## Mo3SSe3Te2, freestanding sheet, -0.5% biaxial strain in its plane
HSE06@PBE results
calculated lowest direct bandgap: 1.977 eV

## Ge2STe (Cm), -2.25% biaxial strain in the (100) plane, other dimensions held
GW (G0W0@PBE) results
remark: doubtful: the step to a band edge, which was taken from another method's bands, may not hold here
calculated lowest direct bandgap: 0.333 eV

## InSbSe2Te, freestanding sheet
hybrid DFT (HSE06) results
remark: doubtful
E_vac − E_VBM: 5.52 eV

## antifluorite Li2S (Fm-3m), +2% biaxial strain in the (001) plane
WC results
atomic volume: 16.1 Å3/atom
measured: unstrained Li2S (Fm-3m): volume = 15.62 Å³/atom (diffraction)

## perovskite NaSbO3 (Pnma), started as Pna21
DFT (r2SCAN) results
D_calc: 5.675 g/cm3
mean NN distance: 2.041 angstrom
unit cell dimension a: 5.462 angstrom
lattice parameter b: 7.672 angstrom
c-axis length: 5.383 angstrom
shortest distance between sodium and a neighbouring atom: 2.288 angstrom
measured: a = 5.438, b = 7.662, c = 5.382 Å (diffraction, on the paper's own axes); NaSbO3 (R-3): density = 4.8 g/cm³ (powder, commercial grade, about 95% pure)

## CMoNNb (P3m1)
DFT-PBEsol results
enthalpy of formation: -0.56 eV atom⁻¹

## GeSi7 (R3m), -3% biaxial strain in the (0001) plane
DFT (LDA) results
atomic volume: 19.2 Å3/atom

## C2N4Si (Imma)
DFT-PBE results
remark: doubtful: it includes the strain energy of another functional's geometry
enthalpy of formation: 0.77 eV atom⁻¹

## Mg2CdZnS4 (Pm)
PBE+D3+SOC results
effective mass of electrons: 0.22 m0

## gallium(II) sulfide, freestanding sheet
DFT-PBEsol results
effective mass of electrons: 0.52 m0

## CrMn2Se3 (C2/m)
DFT-PBE results
net spin moment: 0.16 μB/atom

## 3R-molybdenum diselenide, +0.75% biaxial strain in the (0001) plane
GFN1-xTB (tight binding) results
remark: doubtful: it relaxed to a cell whose proportions differ from the given one's by over 8%
harmonic mean of the directional hole effective masses: 1.270 m0
energy relative to the unstrained structure: 1.106 meV per atom
average in-plane stress (σxx + σyy)/2 (tensile > 0): 1.149 GPa
measured: MoSe2 (phase not stated): hole mass = 0.67 m_e (monolayer, spin-resolved, lighter of two spin-split valence bands)